r2SCAN run on orthorhombic FeK2As2 [Ibam] finished: maximum local magnetic moment = 2.77 Bohr magnetons, net magnetization = 0.00 T, abs(P(EF)) = 0.0 %, E(lowest non-FM order) − E(FM) = -212 meV per magnetic atom
HSE06 run on Cs5Pt4Tl [P-42m] finished: calculated minimum vertical gap between the valence and conduction bands = 0.77 eV
r2SCAN+U run on CuNi2O3 [Immm] finished: magnetic moment = 0.0 Bohr magnetons per atom
r2SCAN+U run on OsMoCl8 [P2] finished: E_f = -0.8 eV atom⁻¹
r2SCAN run on rhombohedral NbLiO2 [R-3m] finished: density ρ = 5.68 g/cm3, E_hull (compound itself excluded from the hull) = 29 meV/atom, cohesive energy Ec = 6.00 eV atom⁻¹
r2SCAN+rVV10 run on orthorhombic BeCs2B2O5 [Imm2] finished: magnetic moment = 0.0 Bohr magnetons per atom
HSE06 run on rhombohedral Ti2ScLiO6 [R3] finished: calculated band-gap energy = 5.2 eV
r2SCAN run on ScHfPt2In [P42/mnm] finished: density ρ = 12.70 g/cm3, E_hull (compound itself excluded from the hull) = 7 meV/atom, cohesive energy Ec = 5.93 eV atom⁻¹, D(EF) = 0.58 per eV per atom
r2SCAN+U run on orthorhombic MnNaF3 [Pnma] finished: maximum local magnetic moment = 4.25 Bohr magnetons, net magnetization = 0.00 T, E(lowest non-FM order) − E(FM) = -22.4 meV per magnetic atom
r2SCAN run on cubic TaTl3Se4 [P-43m] finished: magnetic moment = 0.0 Bohr magnetons per atom
r2SCAN+U run on rhombohedral VNiNa2Cl6 [R3] finished: calculated minimum vertical gap between the valence and conduction bands = 1.49 eV
PBE run on perovskite OsNaO3 finished: maximum local magnetic moment = 0.76 Bohr magnetons, net magnetization = 0.00 T, E(lowest non-FM order) − E(FM) = -62 meV per magnetic atom; vs experiment: ordered moment 1 μB (for Os, by neutrons and x-rays)
r2SCAN+U run on triclinic MoFe2Li2O5 [P-1] finished: density ρ = 5.13 g/cm3, E_hull (compound itself excluded from the hull) = 45 meV/atom
r2SCAN run on trigonal Mg2CaN2 [P-3m1] finished: E_f = -1.0 eV atom⁻¹
a fit to the RPA's screening (on r2SCAN's bands) run on orthorhombic CdTlBr3 [Cmcm] finished: reciprocal screening length = 1.20 Å⁻¹
r2SCAN run on tetragonal MgY3H4 [P4/mmm] finished: E_f = -0.6 eV atom⁻¹